Simulation summary

Ca2MnTaO6 (P21/m, no. 11)
functional: r2SCAN
maximum on-site magnetic moment: 3.30 μB
μ_0M_s: 0.00 T
E(lowest non-FM order) − E(FM): -5 meV per magnetic atom

Pd5TlAs (P4/mmm, no. 123)
functional: PBEsol
total magnetic moment per atom: 0.00 μB per atom

MgCoO2 (P4/mmm, no. 123)
functional: r2SCAN+U
bulk modulus B0: 180 GPa

scheelite SrWO4 (I41/a)
functional: r2SCAN+U
cell volume per atom: 14.7 A^3/atom

Ba2BiNbO6 (R-3, no. 148)
functional: r2SCAN+rVV10
calculated bandgap: 2.38 eV
measured: Ba2BiNbO6 (double perovskite, R-3): band gap = 2.8 eV (film, 300 K, UV-vis-NIR absorption)

Ca4H6O (P42/nmc, no. 137)
functional: HSE06
calculated minimum direct band gap: 4.17 eV
ρ: 1.91 g/cc
ΔE vs. competing phases: 23 meV per atom

HfTi2C3 (Immm, no. 71), double counting: fixed, bands: pbesol, kelvin: 600
functional: PBEsol+DMFT at 600 K with a fixed double counting
percentage of magnetic-ion-derived states at the poorer edge of the DMFT gap Eg, reported as 0 if Eg is zero or set by a wide band: 0.00 %

LuAs3O9 (Cc, no. 9)
functional: r2SCAN+rVV10
calculated bandgap: 3.89 eV